Q: What does PBE0 give for S3 Se1 Sn2 [P3m1, trigonal]?
A: The calculated largest energy gap near the Fermi level is 1.930 eV and the calculated gap between the highest occupied and lowest unoccupied levels is 1.930 eV.

Task: estimate the vdW-DF-C09 result for hafnium zirconate (110) [I41/a, tetragonal] (film 3.6 angstroms in thickness).
Answer: calculated Eg^dir 3.720 eV

Task: estimate the LDA result for the (001) surface of rock-salt RbCl [Fm-3m] (13.4 Å film).
Answer: IP 6.2 eV

Task: estimate the RPBE result for wurtzite boron nitride (10-10) (film 13.3 angstroms in thickness).
Answer: IP 6.4 eV

Q: What does PBEsol give for the (100) surface of tetragonal Fe2As [P4/nmm] (9.2 Å film)?
A: The calculated energy gap is 0.0 eV.
In experiments on bulk Fe2As (P4/nmm), the band gap is 0 eV (metallic, no gap).

Q: What does MACE-MPA-0 (machine-learned potential) give for O6 Sn1 Sr2 Ti1 [Fm-3m, cubic]?
A: The E_f is -2.8 eV atom⁻¹.

Q: What does PBEsol give for Hf1 O4 Sn1 (010) [Cmmm, orthorhombic] (film 10.2 angstroms in thickness)?
A: The IP is 7.0 eV.

Q: What does PBEsol give for the (10-10) surface of ZrSiC2 [P63mc] (8.5 Å film)?
A: The EA is 2.9 eV.

Task: estimate the r2SCAN result for C2 Ru1 [Pmmn, orthorhombic].
Answer: D(E) averaged from about 0.2 eV below to about 0.2 eV above EF 0.615 states/eV per atom

Task: estimate the PBEsol result for zinc(II) oxide [F-43m, cubic].
Answer: unit cell dimension a 4.551 Å, density 5.734 g/cm^3, average distance from each atom to its closest neighbor 1.971 Å and closest atom–atom distance 1.971 Å
Measurements on ZnO (F-43m) find a = 4.47 Å (zinc-blende). Measurements on ZnO (P63mc) find a density of 5.67 g/cm³ (298 K).

Task: estimate the PBE result for L12 FePd3 (111) (film 6.7 angstroms in thickness).
Answer: magnetic moment per atom 1.0 μB/atom

Task: estimate the LDA result for a sheet of CdSnCl4 [C2/m] (1 layer).
Answer: EA 4.1 eV

Task: estimate the WC result for a neutral H_i center in Fe2 O9 Se3 [P63/m, hexagonal] (28-atom cell, chemical potentials of the pure elements) (remark: not the ground state; doubtful: it includes the strain energy of another functional's geometry).
Answer: E_f -0.9 eV

Task: estimate the r²SCAN+D3(BJ) result for a F_O center (next to 1 Hf and 1 Zr) in Ba2 Hf1 O6 Zr1 [P4/mmm, tetragonal] (8.33% F substitution).
Answer: calculated largest energy gap near the Fermi level 3.914 eV and calculated gap between the highest occupied and lowest unoccupied levels 0.000 eV

Q: What does r²SCAN+rVV10 give for Zr3SnS8 [P-3m1]?
A: The calculated energy gap is 0.0 eV.

Q: What does vdW-DF2 give for a (100)-oriented slab of titanium monosilicide (approximately 10 Å thick, with Al on the outermost Si sites)?
A: The calculated energy gap is 0.0 eV.

Task: estimate the optB88-vdW result for TaTi3Si4 [Pmmm].
Answer: D(E) averaged from about 0.4 eV below to about 0.4 eV above EF 0.584 states/eV per atom

Task: estimate the PBE result for Al3 Ga1 P2 Sb2 (11-20) [R3m, rhombohedral] (film 4.2 angstroms in thickness).
Answer: EA 3.7 eV

Q: What does PBE0@PBE give for Pb1 S2 Zn1 (010) [Cm, monoclinic] (film 3.8 angstroms in thickness) (remark: doubtful: the cells may differ in a second way, such as a distortion that only some of them made, so their differences needn't come from the stated change)?
A: The IP is 6.6 eV.

Task: estimate the r2SCAN result for scandium(III) oxide (0001) [R-3c, rhombohedral] (film 4.8 angstroms in thickness).
Answer: IP 4.1 eV

Task: estimate the PET-OMat-S (machine-learned potential) result for Co1 Ir3 [Pm-3m, cubic].
Answer: ΔE_mix vs. Fm-3m Ir and Fm-3m Co 33.81 meV/atom

Q: What does PBE+rVV10L give for Si4 V1 W1 (010) [Cmmm, orthorhombic] (film 3.9 angstroms in thickness)?
A: The workfunction is 4.4 eV.

Task: estimate the PBE result for As2 In3 P1 (11-20) [P3m1, trigonal] (film 4.3 angstroms in thickness).
Answer: IP 5.2 eV

Task: estimate the PBE result for Au2 Ga3 Tl1 [Fmm2, orthorhombic].
Answer: mean interatomic distance between gallium and its 15 nearest neighbouring atoms 3.301 Å